1. In5PAs2Sb2 (space group C2/m, no. 12): PBEsol N(E) within ~0.2 eV of EF 0.495 states/eV per atom, Voigt–Reuss–Hill shear modulus 19.94 GPa, polycrystalline Young's modulus (Hill) 54.19 GPa, νH 0.359, polycrystalline longitudinal elastic wave velocity vl 3.624 km s⁻¹, transverse sound velocity vt of the polycrystalline aggregate 1.701 km s⁻¹
2. Mg2Pt intermetallic (space group C2/c, no. 15): r²SCAN N(E) within ~0.2 eV of EF 0.266 states/eV per atom, direction-averaged Drude plasma frequency 5.348 eV, product of resistivity and electron mean free path, averaged over directions 15.18 10⁻¹⁶ Ω m²
3. MnAu5 intermetallic (space group Cmmm, no. 65): HSE06 N(E) within ~0.2 eV of EF 0.244 states/eV per atom, spin polarisation of the electronic states near the Fermi level -9.16 %, maximum spin magnetic moment on a single atom 4.619 μB
4. titanium molybdenum silicide Ti3MoSi2 (space group Fmm2, no. 42): MS-B86bl N(E) within ~0.2 eV of EF 0.755 states/eV per atom
5. scandium niobium boride ScNb2B4 (space group Immm, no. 71): WC N(E) within ~0.2 eV of EF 0.230 states/eV per atom
6. BaYIn2 intermetallic (space group P4/mmm, no. 123): OFR2 N(E) within ~0.2 eV of EF 0.694 states/eV per atom, Fermi-surface average of vF 4.468 10⁵ m/s
7. MgIrZn intermetallic (space group Amm2, no. 38): OFR2 N(E) within ~0.2 eV of EF 0.248 states/eV per atom
8. Sc2Zn4AlGa3 intermetallic (space group C222, no. 21), on the lattice of Y2Zn4AlGa3: r²SCAN N(E) within ~0.2 eV of EF 0.256 states/eV per atom
9. chromium boride CrB4 (space group Immm, no. 71), -1.6% uniaxial strain along [100]: r²SCAN N(E) within ~0.2 eV of EF 0.083 states/eV per atom, elastic strain energy 2.823 meV per atom, applied uniaxial stress (σ > 0 for tension) -7.906 GPa
10. Sr2Cd2SiGe (space group P4mm, no. 99): r²SCAN N(E) within ~0.2 eV of EF 0.182 states/eV per atom
11. LaHfNi2 (space group Amm2): PBEsol N(E) within ~0.2 eV of EF 0.760 states/eV per atom, Fermi-surface average of vF 3.479 10⁵ m/s, Voigt–Reuss–Hill shear modulus 29.66 GPa, polycrystalline Young's modulus (Hill) 80.23 GPa, direction-averaged Drude plasma frequency 4.057 eV, product of resistivity and electron mean free path, averaged over directions 12.70 10⁻¹⁶ Ω m²
12. strontium platinum silicide SrPt3Si2 (space group P6/mmm, no. 191): HSE06 (remark: doubtful) N(E) within ~0.2 eV of EF 0.409 states/eV per atom
13. calcium scandium selenide CaScSe2 (space group P4/mmm, no. 123): optB88-vdW N(E) within ~0.2 eV of EF 0.462 states/eV per atom, Fermi-surface average of vF 5.082 10⁵ m/s
14. Zr2Cd intermetallic (space group P63/mmc, no. 194), on the lattice of Zr2In: vdW-DF-cx N(E) within ~0.2 eV of EF 1.514 states/eV per atom
15. SrTi2Ir3 intermetallic (space group P4/mmm, no. 123), on the lattice of LaTi2Ir3: HISS N(E) within ~0.2 eV of EF 0.466 states/eV per atom
16. orthorhombic CuSe2: r²SCAN N(E) within ~0.2 eV of EF 0.466 states/eV per atom, direction-averaged Drude plasma frequency 4.712 eV, product of resistivity and electron mean free path, averaged over directions 13.52 10⁻¹⁶ Ω m²; vs measured: CuSe2 (phase not stated): plasma energy = 5.4 eV (approximate, free-carrier part with interband transitions removed, reflectivity Drude-oscillator fit)
17. Au2AgIn intermetallic (space group I4/mmm, no. 139): optB88-vdW N(E) within ~0.2 eV of EF 0.326 states/eV per atom, Fermi-surface average of vF 11.90 10⁵ m/s
18. Y2Co2RhPb intermetallic (space group C2/m, no. 12): vdW-DF-cx N(E) within ~0.2 eV of EF 0.996 states/eV per atom, spin polarisation of the electronic states near the Fermi level -33.85 %, maximum spin magnetic moment on a single atom 0.412 μB
19. Zr3Ag2PdAl3 intermetallic (space group P-62m, no. 189), on the lattice of Zr3Rh2PdAl3: HSEsol N(E) within ~0.2 eV of EF 0.347 states/eV per atom
20. Pt3Cu2 intermetallic (space group R-3m, no. 166), at 4 GPa: PBEsol N(E) within ~0.2 eV of EF 0.818 states/eV per atom
21. scandium oxide Sc6O (space group P-31m, no. 162): optB88-vdW N(E) within ~0.2 eV of EF 1.507 states/eV per atom
22. tin sulfide Sn2S3 (space group C2/m, no. 12): rVV10 (remark: doubtful: it relaxed to a cell whose proportions differ from the given one's by over 8%) N(E) within ~0.2 eV of EF 0.337 states/eV per atom
23. yttrium molybdenum carbide YMoC2 (space group P63/mmc, no. 194), on the lattice of ScMoC2: WC N(E) within ~0.2 eV of EF 0.410 states/eV per atom
24. Rh3Al intermetallic (space group Pm-3m, no. 221): MS0 N(E) within ~0.2 eV of EF 0.831 states/eV per atom, Fermi-surface average of vF 3.632 10⁵ m/s
25. CaLaCd2 (space group Fm-3m): optB88-vdW N(E) within ~0.2 eV of EF 0.727 states/eV per atom, Fermi-surface average of vF 4.620 10⁵ m/s
26. zinc antimonide Zn7Sb (space group P-6m2, no. 187): PBEsol (remark: doubtful) N(E) within ~0.2 eV of EF 0.382 states/eV per atom
27. copper arsenide Cu2As (space group P4/nmm, no. 129): r²SCAN N(E) within ~0.2 eV of EF 0.342 states/eV per atom
28. CoNi3 (space group R-3m), +1.6% biaxial strain in the (0001) plane: PBEsol N(E) within ~0.2 eV of EF 1.284 states/eV per atom, Fermi-surface average of vF 2.840 10⁵ m/s, spin polarisation of the electronic states near the Fermi level -73.86 %, maximum spin magnetic moment on a single atom 1.727 μB, elastic strain energy 8.243 meV per atom, average in-plane stress (tensile positive) 7.525 GPa; vs measured: unstrained CoNi3 (alloy, Fm-3m): ordered moment = 1.9 μB (for Co, neutron diffuse scattering)
29. CuNiZn2 intermetallic (space group P4/mmm, no. 123): HSE03 N(E) within ~0.2 eV of EF 0.351 states/eV per atom, Fermi-surface average of vF 8.014 10⁵ m/s
30. 1T-PdSe2 (space group P-3m1, no. 164): LDA N(E) within ~0.2 eV of EF 0.411 states/eV per atom
31. Ti2AuB2 (space group Cmmm): rev-vdW-DF2 N(E) within ~0.2 eV of EF 0.394 states/eV per atom
32. cerium palladium phosphide CePdP (space group P63/mmc, no. 194): HISS N(E) within ~0.2 eV of EF 0.184 states/eV per atom, spin polarisation of the electronic states near the Fermi level 31.29 %, maximum spin magnetic moment on a single atom 0.998 μB